Pd substituting for Ge in Zr2TiGeO8 (P2) (1 in 4) was studied in MACE-MPA-0 (machine-learned potential), where its substitution energy equals 4.53 eV.
In experiments on Fe3Ga (Pm-3m), the volume is 12.45 Å³/atom (diffraction). Fe3Ga (Cmcm) was studied in PET-OMat-S (machine-learned potential), where its volume equals 12.2 Å^3/atom.
A Pb-for-Bi substitution in AgBiF₄ (I4₁md) (substitution level 1/4) was studied in HSE06 hybrid DFT, where its calculated maximum gap around the Fermi energy equals 3.156 eV, its calculated E_LUMO − E_HOMO equals 1.255 eV, its cell spin magnetic moment equals 1 μB and its highest spin moment of any atom equals 0.585 μB.
A P-for-Se substitution (site 2 of 4) in In₂GaSe₂S (P3m1) (substitution level 1/16) was studied in r²SCAN+D3(BJ), where its substitution energy equals 2.06 eV.
an YSc₂N(112̄0) slab (R3̄m) (4.9 Å thick film) was studied in SevenNet-0 (machine-learned potential), where its E_surf equals 1.13 J m⁻².
Within HSE06 hybrid DFT, the (10-10) surface of Y2ZrN3 (P-3m1) (11.6 Å film) is found to have an average DOS within approximately ±0.2 eV of the Fermi level of 0.176 states/eV per atom.
A Mn-for-Au substitution in Co₂AuS₄ (I4₁/amd) (substitution level 1/4) was studied in PBEsol+DMFT, where its maximum long-time d-shell magnetic moment in the paramagnetic phase equals 3.966 μB and its largest instantaneous d-shell moment m_inst equals 4.072 μB.
SrPb₃Cu₂O₄F₄ (Amm2) was studied in r2SCAN meta-GGA, where its average bond length from Pb to its 8 closest atoms equals 2.597 Å.
An In-for-Al substitution in AgAlSe₂O₈ (C2/m) (substitution level 1/4) was studied in r²SCAN+rVV10, where its calculated maximum gap around the Fermi energy equals 2.037 eV and its calculated E_LUMO − E_HOMO equals 2.037 eV.
Within DFT (PBEsol), TiV₃Ru₈Ni₄ (I4/mmm) is found to have a B_0 of 277 GPa.
Within r2SCAN meta-GGA, a neutral Pd monovacancy in Y₅Rh₂Pd (Fmmm) (32-atom host supercell) is found to have an average DOS within approximately ±0.4 eV of the Fermi level of 0.829 states/eV per atom.
An As-for-Ge substitution (site 2 of 2) in Ba₄Ge₂O (P2₁/m) (12.5% As doping) was studied in r2SCAN meta-GGA, where its lattice parameter a equals 7.906 Å, its unit-cell parameter b equals 7.467 Å, its c equals 8.501 Å, its average distance from the dopant site to its nearest neighbor equals 2.694 Å and its change in cell volume per atom equals -0.018 %.
Sr2PtZn3Ga4 (C222) was studied in r2SCAN meta-GGA, where its lattice parameter a equals 6.126 Å, its unit-cell parameter b equals 6.137 Å and its c equals 10.66 Å.
a BaSr₂CrF₈(1 1 0) slab (P1̄) (7.1 Å thick film) was studied in HSE06 hybrid DFT, where its ionisation energy equals 6.15 eV.
an Y₃ScIn₄(1 1 0) slab (P4/mmm) (10.3 Å thick film) was studied in DFT (PBEsol), where its average DOS within approximately ±0.2 eV of the Fermi level equals 0.842 states/eV per atom.
Within r²SCAN+rVV10, a 2D sheet of germanium monoxide (Pmn2₁) (4-layer stack) is found to have a cleavage energy of 0.45 J m⁻².
a CrFe₂Pd₈(0 0 1) slab (C2/m) (11.6 Å thick film) was studied in DFT (PBEsol) (remark: not the ground state), where its work function Φ equals 4.55 eV.
Within r²SCAN+rVV10, RuPdZnGa (F4̄3m) is found to have a calculated band-gap energy of 0.00 eV.
Within HSE06 hybrid DFT, C substituting for Ge in SnGeSi6 (Amm2) (1 in 4) is found to have a substitution energy of 2.06 eV.
RuIrO₄ (I4₁md) was studied in MACE-MPA-0 (machine-learned potential), where its polycrystalline transverse sound velocity equals 3.023 km/s and its Debye temperature Θ_D from the average sound velocity equals 454.8 K.
Within PET-MAD-S 1.6 (machine-learned potential), BaSbAs (P21/m) is found to have a B_0 of 35 GPa.
Ir substituting for Si (site 1 of 2) in SiO2 (Ibam) (1 in 12) was studied in HSE06 hybrid DFT, where its lattice parameter a equals 5.087 Å, its unit-cell parameter b equals 10.80 Å, its c equals 9.019 Å, its mean distance between the dopant and its 4 nearest neighbours equals 1.893 Å and its change in cell volume per atom equals 1.197 %.
Within r2SCAN meta-GGA, an In₄GaP₅(1 0 0) slab (I4̄) (18.3 Å thick film) is found to have an ionisation energy of 4.81 eV.
Within r2SCAN meta-GGA, a P-for-Te substitution (next to 2 V and 1 Zr) in a sheet of Zr₂VS₄Te₂ (substitution level 1/6) (remark: doubtful) is found to have a work function Φ of 5.69 eV.